Computed values

rock-salt AsPr, on the r2SCAN+rVV10 structure | DFT-HSE06 (remark: 4f levels left out) | calculated electronic band gap 0.00 eV
ClOTi in No. 59 | r2SCAN+rVV10 | calculated electronic band gap 0.33 eV [experiment: band gap 2.0 eV (orthorhombic FeOCl type, optical spectroscopy)]